ordered In0.5Ga0.5N (P3m1) | optB88-vdW | atomic volume: 14.1 Å^3/atom
CuZn3O4 (Imm2) | SevenNet-0 (machine-learned potential) (remark: doubtful: it relaxed to a cell whose proportions differ from the given one's by over 8%) | lowest optical phonon frequency at Γ (imaginary shown as negative): 53.13 1/cm
In7CCl12 (R-3) | r2SCAN+D4 (remark: doubtful: it includes the strain energy of another functional's geometry) | E_form: -0.92 eV/atom
AgCuGa2Se4 (I-4), at 1.5 GPa | HSE06 | calculated minimum direct band gap: 1.333 eV
RhCu2Al6 (C2/m), +2% uniaxial deformation along [100] | PBE | atomic volume: 16.7 Å^3/atom
Na2MgSi2O6 (R-3) | MACE-MPA-0 (machine-learned potential) | E_form: -2.46 eV/atom
VCl2 (C2/m) | LDA | atomic volume: 18.4 Å^3/atom
GeBi4Te7 (P-3m1), +2% biaxial strain parallel to (0001) | HSE06@PBE (remark: doubtful: the step to a band edge, which was taken from another method's bands, may not hold here) | calculated energy band gap: 0.53 eV [measured: unstrained GeBi4Te7 (P-3m1): band gap = 0.22 eV (0 K, intrinsic conductivity against temperature)]
LiBiO2 (P4mm) | vdW-DF2 | conduction-band effective mass: 0.51 m_0
ordered PdSe0.75S1.25 (R3), (0001) biaxial strain, ε∥ = +1.6%, ε⊥ = 0 | PW91 | DOS within ~0.4 eV of EF: 0.588 states/eV per atom
Bi2Sb2Se3Te3 (R3m), (0001) biaxial strain, ε∥ = +2%, ε⊥ = 0 | PBE+D3(BJ) | strain energy: 7.475 meV atom⁻¹ | ⟨σ∥⟩ (tension positive): 1.942 GPa
Ge3N2O3 (Cmc21) | r2SCAN | E_form: -0.92 eV/atom
GaInAs2 (P3m1) | GFN1-xTB (tight binding) (remark: without LO-TO splitting) | maximum zone-center phonon frequency (no LO-TO splitting): 254 1/cm
Cu3Ga2AlO6 (C2/m) | SevenNet-0 (machine-learned potential) | K0: 157 GPa
RuCoNi (P3m1), +3% biaxial strain in the (0001) plane | rSCAN | magnetization M: 1.10 μB per atom
In2AlN3 (Cmc21) | HSE06@PBE | calculated minimum direct band gap: 1.848 eV
Ta5NbN3 (Cm), +2% biaxial strain in the (001) plane, other dimensions held | r2SCAN | DOS within ~0.2 eV of EF: 0.329 states/eV per atom | ⟨σ∥⟩ (tension positive): 12.38 GPa
Pb3CdSSe3 (R3m) | PBEsol | atomic volume: 26.1 Å^3/atom
TiCrP (P-62m) | PBE | atomic volume: 12.8 Å^3/atom [measured: volume = 12.96 Å³/atom (diffraction)]
TaGe (F-43m) | PBEsol | atomic volume: 24.3 Å^3/atom
hexagonal La2O3 (P-3m1) | PW91 | lowest optical phonon frequency at Γ (imaginary shown as negative): 98.82 1/cm
AlBN2 (P3m1), -1.5% biaxial strain parallel to (0001) | GW (G0W0 from PBEsol) | calculated energy band gap: 5.22 eV
TlInAsI (Fmmm) | PET-OMat-S (machine-learned potential) | E_form: -0.21 eV/atom
KNbH3 (Pm-3m), +1% biaxial strain in the (111) plane | PBE (remark: without LO-TO splitting) | maximum zone-center phonon frequency (no LO-TO splitting): 1264 1/cm
SrSnTi2O6 (Fm-3m) | PBE | lowest optical phonon frequency at Γ (imaginary shown as negative): -169.8 1/cm | ⟨ε∞⟩: 7.860 | zero-frequency electronic refractive index (directional average): 2.804 | birefringence Δn (ne − no): 0.000
KScHf2O6 (Amm2), at 2.5 GPa | PBEsol (remark: doubtful) | conduction-band effective mass: 2.17 m_0
RuCo5 (P2/m), +1% uniaxial deformation along [010] | revPBE | magnetization M: 1.44 μB per atom
InSe (Fm-3m), in the InTe lattice | MACE-MPA-0 (machine-learned potential) | G_Hill: 5.94 GPa | E_VRH: 16.52 GPa | C11: 26.67 GPa | C12: 24.15 GPa | C44: 14.34 GPa
Ba2SrCr3O9 (P1) | PBE+U | largest single-site spin moment (m_max): 2.140 μ_B
CoPtPdNi (Pmmm) | PET-OMat-S (machine-learned potential) | atomic volume: 13.3 Å^3/atom
ordered InP0.5Sb0.5 (P-4m2), P-4m2 ordering, 67% unlike pairs | PET-OMAD-S (machine-learned potential) | atomic volume: 29.7 Å^3/atom
ZnSnPAs (I212121), -1% biaxial strain in the (001) plane | MACE-MPA-0 (machine-learned potential) | strain energy: 1.248 meV atom⁻¹ | ⟨σ∥⟩ (tension positive): -0.810 GPa